Computed values

compound, space group, case, experimental value, method, remark, result
Au2Ni3Sn2, R-3m, -, -, vdW-DF3-opt2, -, volume 15.8 Å^3/atom
Li2InGaTe4, I-4, -, -, HSE06, -, calculated min. direct gap 2.412 eV; hole effective mass m_h* harmonically averaged over directions 0.408 m_e
MgMnPd4Au2N2, I4/mmm, -, -, HISS, not the ground state, calculated band gap 0.00 eV
Li2SrTiO4, I-42m, on the lattice of Li2BaTiO4, -, PBEsol+D3(BJ), -, low-frequency dielectric constant 11.6
ordered GaAs0.5Sb0.5, P3m1, under uniaxial strain of +1.2% in the [11-20] direction, -, PBEsol, -, strain energy E_s 0.898 meV atom⁻¹; applied uniaxial stress (σ > 0 for tension) 1.009 GPa
NaCl-type calcium telluride, -, -, optical gap 4.1 eV, WC, -, calculated band gap 1.49 eV
WTi3C4, I4/mmm, -, -, PBEsol, -, electronic density of states near the Fermi level (within about 0.2 eV) 0.290 states/eV per atom
Al2O3, P63/mmc, on the lattice of Ga2O3, unstrained Al2O3 (R-3c): band gap 8.8 eV, r2SCAN0, -, calculated min. direct gap 6.249 eV
NbCr7, I4/mmm, -, -, PET-OMat-S (machine-learned potential), without LO-TO splitting, highest Γ-point phonon frequency 318 cm^-1
La2Ag2ZnHgGa4, C222, -, -, PET-OMat-S (machine-learned potential), -, volume 21.5 Å^3/atom
baddeleyite-type titania, P21/c, -, "TiO2 (phase not stated): refractive index 2.71; TiO2 (rutile, P42/mnm): electronic permittivity 7.37 (weighted mean over directions)", PBEsol, -, "frequency of the lowest Γ-point optical mode (negative values denote imaginary frequencies) 137.4 cm^-1; orientationally averaged electronic relative permittivity ε_r,∞ 7.642; long-wavelength index of refraction (isotropic average) 2.764"
Cu7Co, Fm-3m, at the lattice parameters of Rh7Co, -, HISS, -, electronic density of states near the Fermi level (within about 0.2 eV) 0.246 states/eV per atom; spin polarization near the Fermi level 2.07 %; largest on-site spin moment 2.044 Bohr magnetons
TiMnTe4, P-3m1, at 1.5 GPa, -, r2SCAN+rVV10, -, volume 25.9 Å^3/atom
WTiPd4, P4/mmm, -, -, r2SCAN, -, volume 15.1 Å^3/atom
Zn2Cd2Se3Te, Pm, -, -, SCAN, doubtful: it includes the strain energy of another functional's geometry, heat of formation -0.61 eV atom⁻¹
Ti6CoCuRh4, I4/mmm, -, -, r2SCAN, -, volume 14.4 Å^3/atom
NiAs-type magnesium selenide, -, (0001) plane strained biaxially by +3%, -, r2SCAN, -, strain energy E_s 17.08 meV atom⁻¹; average of the two in-plane principal stresses (tension taken as positive) 4.287 GPa
TaIrCoNi, I-4m2, at the lattice parameters of TaIrPtNi, -, r2SCAN, without LO-TO splitting, highest Γ-point phonon frequency 183 cm^-1
CdMgZn3S2Te3, Cm, -, -, r2SCAN, -, average distance between Zn and its 4 nearest neighbours 2.565 Å; average distance between Mg and its 4 nearest neighbours 2.569 Å
Ca3S2Te, P-3m1, -2.25% biaxial strain in the (0001) plane, -, WC, -, calculated min. direct gap 1.808 eV
Mo2Ru, I4/mmm, on the lattice of Ta2Ru, -, HSEsol, -, electronic density of states near the Fermi level (within about 0.2 eV) 0.894 states/eV per atom; Fermi velocity averaged over the Fermi surface 5.049 10⁵ m/s
Pb2Sb2O4IBr, Pm, -, -, DD-PBE0+SOC, -, calculated band gap 3.33 eV
molybdenum mononitride, R3m, -, -, r2SCAN, -, "(ρλ)_ab 5.534 10⁻¹⁶ Ω m²; bulk resistivity × MFP, c direction 41.83 10⁻¹⁶ Ω m²"
Ti2ZnN, P63/mmc, (0001) plane strained biaxially by +1%, -, HSE06, -, frequency of the lowest Γ-point optical mode (negative values denote imaginary frequencies) 85.87 cm^-1